First-principles data

compound; space group; case; functional; result; observed
CuAlTe2; Fdd2; -; hybrid DFT (HSE06); calculated VBM–CBM gap 2.20 eV; CuAlTe2 (I-42d): band gap 2.06 eV
Ca4Al6O13; I-43m; tin at the aluminum position (Sn_Al), 1 out of 12; DFT (r2SCAN); "total spin magnetic moment of the cell 1 μB; largest local spin magnetic moment μ_spin 0.135 μB"; -
Cs4CrSe3S; Cm; -; DFT (PBEsol); average volume per atom 38.1 Å^3/atom; -
Sc5Bi4Se; I4/mmm; (110) facet, 11.7 Å thick film; DFT (PBEsol); surface formation energy 0.49 J/m²; -